{"formula": "hexagonal graphite (C)", "case": "sheet, layer count 3", "xc": "hybrid DFT (HSE06)", "work function φ [eV]": 4.35, "experiment": "C (P63/mmc): work function 4.8 eV (film, 7 layers, Kelvin probe force microscopy in ultra-high vacuum)"}